Computed values

| crystal | symmetry | system | functional | bulk modulus [GPa] | observed |
|---|---|---|---|---|---|
| ordered Ta0.5Nb0.5C | No. 164 | - | PET-OMAD-S (machine-learned potential) | 287 | - |
| ordered Zn0.5Cd0.5Se | No. 115 | - | PBEsol | 58 | - |
| epsilon-FeSi | P213 | at 12 GPa | PBEsol | 295 | FeSi (B20, P213) at ambient pressure: bulk modulus = 176 GPa (single crystal, single-crystal X-ray diffraction) |
| L12 Al3Sc | No. 221 | - | PBEsol | 92 | bulk modulus = 99 GPa (L1_2, 298 K) |
| ordered Cs0.25Rb0.75Br | No. 221 | - | PBE | 11 | - |
| In4As3Sb | I-42m | - | PET-OMAD-S (machine-learned potential) | 51 | - |
| HgCu2Ni | No. 123 | - | LDA | 176 | - |
| HfNbC2 | P4/mmm | - | r²SCAN | 278 | - |
| ordered Si0.5Ge0.25Sn0.25 | No. 115 | - | PBEsol | 70 | - |
| L12 Cu3Au | - | - | PBEsol | 175 | bulk modulus = 152 GPa |
| dolomite CaMgC2O6 | R-3 | at 4 GPa | PET-OMAD-S (machine-learned potential) | 113 | CaMgC2O6 (dolomite, R-3) at ambient pressure: bulk modulus = 94.9 GPa |
| KH | Fm-3m | - | PBE | 14 | bulk modulus = 15.6 GPa (powder, high-pressure X-ray diffraction) |
| ordered W0.25Mo0.75N | No. 187 | - | MACE-MPA-0 (machine-learned potential) | 429 | - |
| hexagonal TaB2 | - | - | PBEsol | 320 | bulk modulus = 336.3 GPa (AlB2-type hexagonal, powder, equation of state from high-pressure X-ray diffraction) |
| B4PN3 | No. 8 | - | GFN1-xTB (tight binding) | 287 | - |
| AlPt5P | No. 123 | - | PET-OMAD-S (machine-learned potential) | 231 | - |
| CaCl2 | No. 225 | - | PBEsol | 44 | - |
| AlB2-type HfB2 | P6/mmm | - | PET-MAD-S 1.6 (machine-learned potential) | 190 | bulk modulus = 210 GPa (298 K, derived from measured Young's and shear moduli; common value for TiB2, ZrB2 and HfB2) |
| Si5Sn | No. 155 | - | PBEsol | 86 | - |
| CsBr | No. 221 | at the lattice parameters of CsCl | AM05 | 26 | unstrained CsBr (CsCl type, Pm-3m): bulk modulus = 15.5 GPa (mean cation polyhedral modulus, equals crystal's by symmetry) |
| AlGa2InAs4 | No. 121 | - | PBEsol | 66 | - |
| ordered In0.25Ga0.75P | No. 115 | - | PBEsol | 79 | - |
| Nb2TiN3 | No. 187 | - | r²SCAN | 309 | - |
| TaSiC2 | No. 160 | - | PBEsol | 209 | - |